First-principles data

Crystal, Space group, experiment, Functional, Result
wadsleyite (Mg2SiO4), -, "formation enthalpy = -2147 kJ/mol, or -3.179 eV/atom (powder, 298 K, drop-solution calorimetry)", r²SCAN, formation energy per atom -3.04 eV/atom
nickel rhodium sulfide NiRh2S4, C2/m, -, "PBEsol+DMFT at 600 K with a fixed double counting, paramagnetic", energy gap from paramagnetic DMFT 0.0 eV; mass enhancement m*/m from DFT+DMFT 1.94; DMFT electronic specific heat coefficient per formula unit 20.8 mJ/(mol K²); largest unscreened (instantaneous) local moment along one axis within DMFT 1.20 Bohr magnetons; largest screened local moment along one axis from paramagnetic DMFT 0.53 Bohr magnetons